monoclinic SrFeGe2 in #11
functional: r²SCAN
shear modulus G: 41 GPa
Young's modulus (Y): 102 GPa

BaLa2ZnTe5 in I4/mcm
functional: r2SCAN+rVV10
shear modulus G: 21 GPa
Young's modulus (Y): 55 GPa

orthorhombic La4GeS2 in #63
functional: r²SCAN
shear modulus G: 30 GPa
Young's modulus (Y): 77 GPa

monoclinic TmTi31C32 in #8
functional: r²SCAN
shear modulus G: 177 GPa
Young's modulus (Y): 426 GPa

monoclinic NaAgAl2(CO3)2(OH)4 in #12
functional: r²SCAN
shear modulus G: 24 GPa
Young's modulus (Y): 65 GPa

trigonal Na4Sn3GeP4 in #156
functional: r2SCAN+rVV10
shear modulus G: 22 GPa
Young's modulus (Y): 55 GPa

orthorhombic ZnSc2Se4 in #62
functional: r²SCAN
shear modulus G: 32 GPa
Young's modulus (Y): 83 GPa

rhombohedral CoAlGe2Te6 in #146
functional: r2SCAN+rVV10
shear modulus G: 19 GPa
Young's modulus (Y): 47 GPa

tetragonal Co2Ta5O14 in #136
functional: r²SCAN
shear modulus G: 86 GPa
Young's modulus (Y): 226 GPa

tetragonal Zr2N in #123
functional: r²SCAN
shear modulus G: 91 GPa
Young's modulus (Y): 234 GPa

Ga36AsN35 in P3m1
functional: r²SCAN
shear modulus G: 110 GPa
Young's modulus (Y): 277 GPa

tetragonal LiIn5Se8 in #111
functional: r2SCAN+rVV10
shear modulus G: 16 GPa
Young's modulus (Y): 41 GPa

orthorhombic copper dialuminide in #70
functional: r²SCAN
shear modulus G: 45 GPa
Young's modulus (Y): 118 GPa
lab value: CuAl2 (I4/mcm): shear modulus 41.4 GPa (4.2 K, ultrasonic pulse-echo); CuAl2 (body-centred tetragonal, I4/mcm): Young's modulus 105 GPa

orthorhombic Sc2NiGe6 in #64
functional: r²SCAN
shear modulus G: 70 GPa
Young's modulus (Y): 171 GPa

triclinic Cu12Cd6Sn5MoTe18Se5Br in #1
functional: r2SCAN+rVV10
shear modulus G: 17 GPa
Young's modulus (Y): 47 GPa

NbOsAs in F-43m
functional: r²SCAN
shear modulus G: 78 GPa
Young's modulus (Y): 208 GPa